| formula | symmetry | case | theory | remark | result | experimental value |
|---|---|---|---|---|---|---|
| NaMnP2O7 | P-1 | - | r2SCAN meta-GGA | - | magnetization M 0.4 Bohr magnetons per atom | - |
| MgCdZn2S4 | #156 | -2% (0001) biaxial strain | DFT (PBEsol) | - | strain energy Es 6.397 meV per atom; mean in-plane stress (negative in compression) -2.448 GPa | - |
| ordered InTe0.5Se0.5 | #187 | - | DFT-LDA | - | volume 31 Å3/atom | - |
| SbVSe4 | P-6m2 | - | PBE+D3(BJ) | - | DOS within ~0.2 eV of EF 0.430 states/eV per atom; spin polarisation of the electronic states near the Fermi level -23.59 %; max. atomic spin moment ms 0.965 μB | - |
| Ta2WCN2 | #38 | - | PET-MAD-S 1.6 (machine-learned potential) | - | volume 11 Å3/atom | - |
| double perovskite Ba2ScNbO6 | #225 | +1.6% (001) biaxial strain | SCAN | - | calculated smallest valence-to-conduction band gap at the same k-point 3.026 eV | - |
| SnSb | P4/mmm | +0.75% uniaxial strain along [110] | r2SCAN meta-GGA | - | volume 29 Å3/atom | unstrained SnSb (Fm-3m): volume 28.79 Å³/atom (diffraction) |
| Sc2Zr2O7 | #227 | - | DFT (PBEsol) | - | CBM effective mass 0.66 m_e | - |
| MnNiBi2 | #164 | - | DFT (PBEsol) | doubtful | avg. Fermi velocity vF 4.795 10⁵ m/s | - |
| NiCu | #65 | - | DFT (PBE) | doubtful: it includes the strain energy of another functional's geometry | E_form 0.1 eV per atom | - |
| rock-salt TiC | Fm-3m | - | CHGNet 0.3.0 (machine-learned potential) | - | volume 10 Å3/atom | volume 10.13 Å³/atom (diffraction) |
| w-BN | - | under uniaxial strain of -3% in the [11-20] direction | PBE+D3 | - | strain energy Es 16.23 meV per atom; uniaxial stress σ (positive in tension) -29.99 GPa | - |